| compound | symmetry | case | theory | remark | calculated gap between filled and empty levels [eV] | calculated widest gap near the Fermi level [eV] | expt. |
|---|---|---|---|---|---|---|---|
| hexagonal diamond Si | P63/mmc | Li substituting for Si, 1 in 48 | DFT (r2SCAN) | doubtful: the moment doesn't fit the electron count, so bands are partly filled on this k-mesh | 0.000 | 0.200 | undoped Si (4-layer polytype, P63/mmc): band gap = 1.2 eV (optical transmission) |